Q: What does PET-OMAD-S (machine-learned potential) give for zinc-blende SiGe [F-43m] (+2% uniaxial strain along [111], other dimensions held)?
A: The lowest optical phonon at the zone centre (negative if imaginary) is 390.3 cm⁻¹.

Task: estimate the PBEsol result for rutile-type iridium oxide (+1.5% (001) biaxial strain, out-of-plane dimension fixed).
Answer: lowest optical phonon at the zone centre (negative if imaginary) 176.8 cm⁻¹

Q: What does PET-OMat-S (machine-learned potential) give for tetragonal Re2CuGa [P4/mmm]?
A: The lowest optical phonon at the zone centre (negative if imaginary) is 93.36 cm⁻¹.

Q: What does revPBE give for orthorhombic NiPb2 [Pnnm]?
A: The lowest optical phonon at the zone centre (negative if imaginary) is 37.97 cm⁻¹.

Q: What does PBEsol give for Pb2ZrTiO6 [I4mm]?
A: The lowest optical phonon at the zone centre (negative if imaginary) is -25.37 cm⁻¹, the mean electronic relative permittivity is 6.875, the long-wavelength refractive index (mean over directions) is 2.622 and the birefringence (extraordinary less ordinary index) is -0.061.
In the lab, PbZr0.5Ti0.5O3 (alloy, P4mm) shows a refractive index of 2.54 (film, ellipsometry at 633 nm). In the lab, PbZr0.5Ti0.5O3 (perovskite, P4mm) shows an electronic permittivity of 5.64 (film, spectroscopic ellipsometry).

Q: What does EAM (force field) give for WMo [Cmmm] (+1.5% biaxial strain in the (010) plane, other dimensions held)?
A: The lowest optical phonon at the zone centre (negative if imaginary) is 141.3 cm⁻¹.

Q: What does PET-OMAD-S (machine-learned potential) give for Ruddlesden-Popper strontium orthotitanate?
A: The lowest optical phonon at the zone centre (negative if imaginary) is 115.0 cm⁻¹.

Task: estimate the PET-MAD-S 1.6 (machine-learned potential) result for rhombohedral Li2GeWTe6 [R3].
Answer: lowest optical phonon at the zone centre (negative if imaginary) 19.39 cm⁻¹

Q: What does r2SCAN give for trigonal InGaAl2P4 [P3m1] ((0001) in-plane biaxial strain of +3%)?
A: The lowest optical phonon at the zone centre (negative if imaginary) is 56.95 cm⁻¹.

Q: What does MACE-MPA-0+D3(BJ) (machine-learned potential) give for tetragonal YLuGa2O6 [I-42m]?
A: The lowest optical phonon at the zone centre (negative if imaginary) is -228.8 cm⁻¹.

Q: What does MS2 give for TlPbI3 [Pm-3m] (at 4 GPa)?
A: The lowest optical phonon at the zone centre (negative if imaginary) is -47.83 cm⁻¹.

Task: estimate the PBEsol result for hexagonal diamond silicon [P6_3/mmc] (-0.5% strain applied along the [1-100] axis).
Answer: lowest optical phonon at the zone centre (negative if imaginary) 94.06 cm⁻¹

Task: estimate the PBEsol result for TiZrO4 [Cmmm].
Answer: lowest optical phonon at the zone centre (negative if imaginary) -182.7 cm⁻¹

Task: estimate the EDIP (force field) result for wurtzite silicon carbide.
Answer: lowest optical phonon at the zone centre (negative if imaginary) 304.3 cm⁻¹

Q: What does PW91 give for orthorhombic SrSnS2 [Pmm2]?
A: The lowest optical phonon at the zone centre (negative if imaginary) is -76.76 cm⁻¹.

Task: estimate the PBEsol result for cubic WSiO4 [F-43m].
Answer: lowest optical phonon at the zone centre (negative if imaginary) 66.92 cm⁻¹